strontium manganese tin oxide Sr2MnSnO6 in I4/m, #87, -2.4% (001) biaxial strain by LDA+U → maximum spin magnetic moment on a single atom 2.808 Bohr magnetons
Nb-Cr compound Nb5Cr in Cmmm, #65, 10 GPa by DFT (PBEsol) (remark: without LO-TO splitting) → ω_max(Γ) 267 cm⁻¹
SnPtS2Se2 in P3m1, #156 by rVV10 → mean atomic volume 22.8 Å³ per atom
In2Al4As3PSb2 in C2, #5 by PET-MAD-S 1.6 (machine-learned potential) → mean atomic volume 26.2 Å³ per atom
Ni-Co-Pd compound NiCo4Pd in P2/m, #10 by optB88-vdW → DOS within ~0.2 eV of EF 0.916 states/eV per atom, electron spin polarization in an energy window around EF -66.83 %, maximum spin magnetic moment on a single atom 1.678 Bohr magnetons
barium silver vanadium sulfide BaAg2VS4 in I222, #23 by BEEF-vdW → mean atomic volume 24.7 Å³ per atom
silver copper manganese oxide AgCuMn2O4 in P-6m2, #187 by r2SCAN meta-GGA (remark: not the ground state) → DOS within ~0.2 eV of EF 0.401 states/eV per atom, electron spin polarization in an energy window around EF 100 %, maximum spin magnetic moment on a single atom 3.651 Bohr magnetons
radium strontium selenide Ra3SrSe4 in Cmmm, #65, in the Ra3SrS4 lattice by DFT (PBEsol) (remark: without LO-TO splitting) → ω_max(Γ) 158 cm⁻¹
barium copper oxide Ba2Cu3O5 in Cmmm, #65 by AM05 → DOS within ~0.2 eV of EF 0.332 states/eV per atom
BaGe2P2 in C2/m, #12 by HSE06 hybrid DFT → theoretical band-gap energy 0.00 eV
In2Al3As3P2 in R3m, +1% biaxial strain in the (0001) plane by r2SCAN+D4 → mean atomic volume 24.1 Å³ per atom
CdInPTe in R3m, #160 by GW (G0W0 from r2SCAN) → theoretical band-gap energy 0.53 eV
BaCu4As2 in Cmmm, at 5 GPa by optB86b-vdW → DOS within ~0.2 eV of EF 0.377 states/eV per atom
strontium gallium tantalum oxide SrGaTaO5 in C2/c, #15 by r2SCAN+D3(BJ) → mean atomic volume 13.5 Å³ per atom
Ta2Pt2In in I4/mmm by BEEF-vdW → theoretical band-gap energy 0.00 eV
Sr-Pd-Au-Ag compound SrPdAuAg in I-4m2, #119 by r2SCAN+SOC → theoretical band-gap energy 0.00 eV
calcium copper indium sulfide Ca2CuInS4 in I-42m, #121 by HLE16 → conduction-band effective mass 0.49 m_e
rubidium silver iridium chloride Rb2AgIrCl6 in P-3m1, #164 by PET-OMat-S (machine-learned potential) (remark: without LO-TO splitting) → ω_max(Γ) 300 cm⁻¹
Ba-Sr-Li compound BaSrLi in I4mm, #107 by r2SCAN meta-GGA → mean atomic volume 48.3 Å³ per atom
Co-Cu-Al compound CoCuAl2 in P4/mmm, #123 by OFR2 → DOS within ~0.2 eV of EF 0.523 states/eV per atom, mean carrier speed at the Fermi energy 4.676 10⁵ m/s
CaInSeS in R3m by HSE06 hybrid DFT → E_form -1.20 eV per atom
Pt4Sn3SiS4 in P1, #1 by DFT-LDA (remark: doubtful: it includes the strain energy of another functional's geometry) → E_form -0.71 eV per atom
magnesium lead tin telluride MgPbSn2Te4 in P2/m, #10 by r2SCAN+SOC → mean atomic volume 31.6 Å³ per atom
Ga3AlAs3Sb in R3m, #160, [0001]–[1-100] shear strain: +1.2% by DFT (PBEsol) → elastic strain energy 0.363 meV per atom, shearing stress (τ) 0.404 GPa
lead cadmium selenide PbCdSe2 in P4/nmm, #129 by GAM → softest optical mode frequency at q = 0 (negative if unstable) -66.31 cm⁻¹
barium zirconium tin nitride Ba2ZrSnN4 in I-4, #82 by r2SCAN meta-GGA → mean atomic volume 19.2 Å³ per atom
RuPtO4 in Cmmm, -1.2% biaxial strain in the (001) plane by AM05 → DOS within ~0.2 eV of EF 0.635 states/eV per atom, elastic strain energy 4.126 meV per atom, mean in-plane normal stress in the tension-positive convention -4.858 GPa
TiGeO4 in Pmn21, #31 by PET-OMat-S (machine-learned potential) → mean atomic volume 10.2 Å³ per atom
CsAgAlF6 in C2 by DFT-LDA → mean atomic volume 17.4 Å³ per atom; vs observed: CsAgAlF6 (Pnma): volume 15.37 Å³/atom (diffraction)
Ta-Ni-Sn compound TaNi6Sn in P4/mmm, #123 by r2SCAN+rVV10 → DOS within ~0.2 eV of EF 0.539 states/eV per atom
RaNaSF in P4/nmm by HISS → theoretical band-gap energy 4.51 eV
W2SiGe in Pmmm, #47, in the Ti2SiGe lattice by HSE06 hybrid DFT → softest optical mode frequency at q = 0 (negative if unstable) -118.7 cm⁻¹